{"compound": "zinc blende gallium(III) phosphide", "system": "biaxially strained by +0.8% in the (001) plane", "method": "GFN1-xTB (tight binding)", "lowest optical phonon at the zone centre (negative if imaginary) [cm⁻¹]": 295.2}
{"compound": "ordered In0.5Al0.5P", "space_group": "P3m1", "method": "PBEsol", "lowest optical phonon at the zone centre (negative if imaginary) [cm⁻¹]": 71.94, "mean electronic relative permittivity": 9.365, "long-wavelength refractive index (mean over directions)": 3.060, "experiment": "In0.5Al0.5P (alloy, F-43m): refractive index = 2.9251 (film, at 1735.21 nm, spectroscopic ellipsometry at 1.735 µm)"}
{"compound": "AuScSe2", "space_group": "P3m1", "system": "biaxially strained by -1.2% in the (11-20) plane", "method": "PBEsol", "lowest optical phonon at the zone centre (negative if imaginary) [cm⁻¹]": 65.79}
{"compound": "ordered HgTe0.25Se0.75", "space_group": "P-43m", "method": "PBEsol", "lowest optical phonon at the zone centre (negative if imaginary) [cm⁻¹]": 13.44}
{"compound": "CuO", "space_group": "P42/mmc", "system": "+1.5% biaxial strain in the (001) plane", "method": "PBE", "lowest optical phonon at the zone centre (negative if imaginary) [cm⁻¹]": 176.5}
{"compound": "germanium(IV) nitride", "space_group": "I-43d", "method": "PBEsol", "lowest optical phonon at the zone centre (negative if imaginary) [cm⁻¹]": 143.5, "mean electronic relative permittivity": 5.821, "long-wavelength refractive index (mean over directions)": 2.413, "birefringence (extraordinary less ordinary index)": 0.000, "experiment": "Ge3N4 (Fd-3m): refractive index = 2.4 (Brillouin scattering combined with laser ultrasonics)"}
{"compound": "D019 trititanium aluminide", "system": "-2.25% biaxial (0001) strain at constant perpendicular cell length", "method": "r2SCAN", "lowest optical phonon at the zone centre (negative if imaginary) [cm⁻¹]": 159.5}
{"compound": "tungsten telluride", "system": "2D sheet", "method": "optB88-vdW", "lowest optical phonon at the zone centre (negative if imaginary) [cm⁻¹]": 117.8}
{"compound": "Fe9NiSn2", "space_group": "Cmmm", "method": "MACE-MPA-0 (machine-learned potential)", "lowest optical phonon at the zone centre (negative if imaginary) [cm⁻¹]": 58.78}
{"compound": "BaMnPd2", "space_group": "P4/mmm", "method": "SevenNet-l3i5 (machine-learned potential)", "lowest optical phonon at the zone centre (negative if imaginary) [cm⁻¹]": 52.93}
{"compound": "ordered Ga0.75Al0.25As", "space_group": "Amm2", "system": "2 GPa", "method": "PBE", "lowest optical phonon at the zone centre (negative if imaginary) [cm⁻¹]": 56.02}
{"compound": "scheelite strontium tungstate", "system": "6 GPa", "method": "PET-OMAD-S (machine-learned potential)", "lowest optical phonon at the zone centre (negative if imaginary) [cm⁻¹]": 58.47}
{"compound": "CaP2Zn2", "space_group": "P-3m1", "system": "in the CaZn2As2 lattice", "method": "PET-MAD-S 1.6 (machine-learned potential)", "lowest optical phonon at the zone centre (negative if imaginary) [cm⁻¹]": 86.73}
{"compound": "Mo2Se3Te", "space_group": "P3m1", "method": "PET-OMAD-S+D3(BJ) (machine-learned potential)", "lowest optical phonon at the zone centre (negative if imaginary) [cm⁻¹]": 33.52}
{"compound": "Mg4N4Ti", "space_group": "P-43m", "system": "in the Mg4ZrN4 lattice", "method": "PBEsol", "lowest optical phonon at the zone centre (negative if imaginary) [cm⁻¹]": 167.2}
{"compound": "La2CuZrS6", "space_group": "Fm-3m", "method": "SevenNet-0 (machine-learned potential)", "lowest optical phonon at the zone centre (negative if imaginary) [cm⁻¹]": -166.2}
{"compound": "Pd3Cu3Sn2", "space_group": "Pmm2", "method": "MACE-MPA-0 (machine-learned potential)", "lowest optical phonon at the zone centre (negative if imaginary) [cm⁻¹]": 72.53}
{"compound": "rock salt hafnium mononitride", "space_group": "Fm-3m", "system": "+2.4% biaxial (001) strain at constant perpendicular cell length", "method": "optB88-vdW", "lowest optical phonon at the zone centre (negative if imaginary) [cm⁻¹]": 428.4}
{"compound": "SrH2", "space_group": "Fm-3m", "method": "PBE", "lowest optical phonon at the zone centre (negative if imaginary) [cm⁻¹]": 593.2, "mean electronic relative permittivity": 3.594, "long-wavelength refractive index (mean over directions)": 1.896, "birefringence (extraordinary less ordinary index)": 0.000}
{"compound": "tungsten mononitride", "space_group": "P63mc", "system": "biaxially strained by -3.6% in the (0001) plane", "method": "PBEsol", "lowest optical phonon at the zone centre (negative if imaginary) [cm⁻¹]": 72.83}
{"compound": "GaNbO4", "space_group": "Cmmm", "system": "+1.5% biaxial strain in the (001) plane, other dimensions held", "method": "PBE", "lowest optical phonon at the zone centre (negative if imaginary) [cm⁻¹]": -76.04, "mean electronic relative permittivity": 5.696}
{"compound": "BrLa5Pb3", "space_group": "P63/mcm", "method": "PET-OMat-S (machine-learned potential)", "lowest optical phonon at the zone centre (negative if imaginary) [cm⁻¹]": 31.77}
{"compound": "Al4AsP2Sb", "space_group": "P-42m", "method": "LDA", "lowest optical phonon at the zone centre (negative if imaginary) [cm⁻¹]": 83.50}
{"compound": "O6Pb2SnTi", "space_group": "Fm-3m", "method": "MACE-MPA-0+D3(BJ) (machine-learned potential)", "lowest optical phonon at the zone centre (negative if imaginary) [cm⁻¹]": -147.3}
{"compound": "H4MgSr", "space_group": "Cmc21", "system": "2 GPa", "method": "PBE", "lowest optical phonon at the zone centre (negative if imaginary) [cm⁻¹]": 84.56, "mean electronic relative permittivity": 4.219}
{"compound": "ordered Cd0.5Zn0.5O", "space_group": "P-4m2", "system": "+2.4% biaxial (001) strain at constant perpendicular cell length", "method": "PET-MAD-S 1.6 (machine-learned potential)", "lowest optical phonon at the zone centre (negative if imaginary) [cm⁻¹]": 107.6}
{"compound": "MoSiV", "space_group": "F-43m", "method": "PBEsol", "lowest optical phonon at the zone centre (negative if imaginary) [cm⁻¹]": 169.5}
{"compound": "1T-tin(IV) selenide", "space_group": "P-3m1", "system": "biaxially strained by +1% in the (0001) plane", "method": "vdW-DF", "lowest optical phonon at the zone centre (negative if imaginary) [cm⁻¹]": 115.9}
{"compound": "ordered Ge0.125Si0.875", "space_group": "Pmm2", "system": "[100]–[010] shear strain: +4.5%", "method": "GFN1-xTB (tight binding)", "lowest optical phonon at the zone centre (negative if imaginary) [cm⁻¹]": 92.27}
{"compound": "GaIn2Sb3", "space_group": "Imm2", "system": "+3.6% [100] uniaxial strain", "method": "r2SCAN", "remark": "doubtful: differences from other cells or methods may come from unequal k-meshes, smearings or other settings", "lowest optical phonon at the zone centre (negative if imaginary) [cm⁻¹]": 44.54}
{"compound": "YScAlN3", "space_group": "P3m1", "method": "PBE", "lowest optical phonon at the zone centre (negative if imaginary) [cm⁻¹]": 139.3, "mean electronic relative permittivity": 9.414}
{"compound": "CdH2PbSn", "space_group": "P3m1", "method": "PBEsol", "remark": "doubtful", "lowest optical phonon at the zone centre (negative if imaginary) [cm⁻¹]": -86.52}